| Crystal | Space group | Method | Cell volume per atom [Å³ per atom] | measured |
|---|---|---|---|---|
| SnS2 | P-3m1 | HSE06 | 26.6 | - |
| K2SbAsS4 | Pc | r2SCAN | 29.4 | - |
| PbS | Cmcm | optB86b-vdW | 25.9 | PbS (Fm-3m): volume = 26.15 Å³/atom (diffraction) |
| Zr3Li4S8 | R-3m | r2SCAN | 20.4 | - |